Ca3Cu [P4/mmm] by r2SCAN -> cell length a 3.651 angstrom, unit-cell edge length c 9.554 angstrom
Zr3Ni4Bi2Sb2 [No. 121] by HSE06 -> cell length a 6.092 angstrom, unit-cell edge length c 12.16 angstrom, mass density 8.611 g/cm3, average nearest-neighbor distance 2.607 angstrom, Bi–neighbour distance averaged over the 8 closest atoms 2.868 angstrom
IrAg2Zn8 [Immm] by r2SCAN -> cell length a 4.197 angstrom, lattice parameter b 6.788 angstrom, unit-cell edge length c 11.49 angstrom, mass density 9.443 g/cm3, average nearest-neighbor distance 2.584 angstrom, shortest interatomic distance 2.555 angstrom
TiPt8 [I4/mmm] by r2SCAN -> cell length a 8.350 angstrom, unit-cell edge length c 3.912 angstrom, mass density 19.59 g/cm3, average nearest-neighbor distance 2.726 angstrom, Pt–neighbour distance averaged over the 12 closest atoms 2.783 angstrom; vs experimental value: a = 8.312, c = 3.897 Å (diffraction)
antifluorite lithium sulphide by PBEsol -> cell length a 5.654 angstrom, mass density 1.688 g/cm3, average nearest-neighbor distance 2.448 angstrom, S–neighbour distance averaged over the 8 closest atoms 2.448 angstrom; vs experimental value: a = 5.716 Å (antifluorite, ambient conditions), density = 1.66 g/cm³ (given as specific gravity)
Hf6VCN6 [No. 139] by r2SCAN -> cell length a 3.161 angstrom, unit-cell edge length c 31.80 angstrom
MgIrP [No. 14], Rh incorporated on the Ir sublattice, site fraction 1/8 by r2SCAN -> cell length a 5.340 angstrom, lattice parameter b 5.169 angstrom, unit-cell edge length c 7.488 angstrom, mean dopant–neighbour distance over the 3 closest atoms 2.302 angstrom, per-atom volume change ΔV/V0 -0.233 %
ordered In0.5Ga0.5As0.5Sb0.5 [No. 8] by r2SCAN -> cell length a 16.11 angstrom, lattice parameter b 4.301 angstrom, unit-cell edge length c 10.32 angstrom
La2Zn2AsSbO2 [No. 99], Ga incorporated on the Zn sublattice, 25% Ga substitution by r2SCAN -> cell length a 4.222 angstrom, unit-cell edge length c 9.207 angstrom, mean dopant–neighbour distance over the 8 closest atoms 2.827 angstrom, per-atom volume change ΔV/V0 1.377 %
Pd3Cu2In [No. 12], Cd incorporated on the In sublattice, site fraction 1/6 by r2SCAN -> cell length a 4.170 angstrom, lattice parameter b 12.52 angstrom, unit-cell edge length c 6.682 angstrom, mean dopant–neighbour distance over the 14 closest atoms 2.904 angstrom, per-atom volume change ΔV/V0 -0.142 %
Sc3ZrSb2 [P-4m2] by r2SCAN -> cell length a 4.239 angstrom, unit-cell edge length c 7.792 angstrom
L12 TaCo3, Sr incorporated on the Ta sublattice, site fraction 1/8 by r2SCAN -> cell length a 3.630 angstrom, mean dopant–neighbour distance over the 12 closest atoms 2.671 angstrom, per-atom volume change ΔV/V0 2.524 %
K3NO3 [No. 108], Sr incorporated on the K sublattice (6-fold site), 16.7% Sr substitution by r2SCAN -> cell length a 7.050 angstrom, unit-cell edge length c 10.14 angstrom, mean dopant–neighbour distance over the 6 closest atoms 2.609 angstrom, per-atom volume change ΔV/V0 -5.112 %
tetragonal rutile vanadium(IV) oxide, Si incorporated on the O sublattice, 25% Si substitution by PBEsol -> cell length a 5.067 angstrom, unit-cell edge length c 2.750 angstrom, mean dopant–neighbour distance over the 3 closest atoms 2.485 angstrom, per-atom volume change ΔV/V0 19.94 %
GaB2P3 [Cm], S substituting for P (site 2 of 6), 1 in 12 by r2SCAN -> cell length a 17.78 angstrom, lattice parameter b 3.424 angstrom, unit-cell edge length c 5.683 angstrom, mean dopant–neighbour distance over the 4 closest atoms 2.171 angstrom, per-atom volume change ΔV/V0 0.393 %
Pt2NiCu3 [No. 141] by r2SCAN -> cell length a 3.714 angstrom, unit-cell edge length c 22.06 angstrom, mass density 13.96 g/cm3, average nearest-neighbor distance 2.569 angstrom, shortest interatomic distance 2.559 angstrom
K4ZnBi2 [No. 20], As incorporated on the Bi sublattice, site fraction 1/8 by r2SCAN -> cell length a 6.223 angstrom, lattice parameter b 10.53 angstrom, unit-cell edge length c 17.18 angstrom, mean dopant–nearest-neighbour distance 2.281 angstrom, per-atom volume change ΔV/V0 -2.125 %
BaYIn2 [No. 123] by r2SCAN -> cell length a 3.982 angstrom, unit-cell edge length c 8.079 angstrom
Sb2STe2 [Cm], P substituting for S (3-fold site), 1 in 6 by rev-vdW-DF2 -> cell length a 7.194 angstrom, lattice parameter b 4.164 angstrom, unit-cell edge length c 19.65 angstrom, mean dopant–neighbour distance over the 3 closest atoms 2.724 angstrom, per-atom volume change ΔV/V0 -1.038 %
zinc metavanadate (ZnV2O6) [No. 38] by r2SCAN -> cell length a 5.144 angstrom, lattice parameter b 5.380 angstrom, unit-cell edge length c 9.646 angstrom
ordered Mg0.4Zn0.6Se0.4Te0.6 [No. 8], In incorporated on the Zn sublattice (site 1 of 3), site fraction 1/9 by r2SCAN -> cell length a 7.460 angstrom, lattice parameter b 4.304 angstrom, unit-cell edge length c 17.94 angstrom, mean dopant–neighbour distance over the 4 closest atoms 2.918 angstrom, per-atom volume change ΔV/V0 2.569 %
ordered Ga0.375Al0.625P0.125As0.875 [No. 6], Cd incorporated on the Al sublattice (site 2 of 5), 20% Cd substitution by r2SCAN -> cell length a 9.878 angstrom, lattice parameter b 4.009 angstrom, unit-cell edge length c 9.879 angstrom, mean dopant–neighbour distance over the 4 closest atoms 2.578 angstrom, per-atom volume change ΔV/V0 2.582 %
cubic aluminum trifluoride, Ga incorporated on the Al sublattice, site fraction 1/16 by HSE06 -> cell length a 3.612 angstrom, mean dopant–neighbour distance over the 6 closest atoms 1.864 angstrom, per-atom volume change ΔV/V0 0.939 %
ordered Mg0.5Zn0.5Se [No. 122], Sb incorporated on the Mg sublattice, site fraction 1/8 by r2SCAN -> cell length a 5.889 angstrom, unit-cell edge length c 11.55 angstrom, mean dopant–neighbour distance over the 4 closest atoms 2.842 angstrom, per-atom volume change ΔV/V0 2.478 %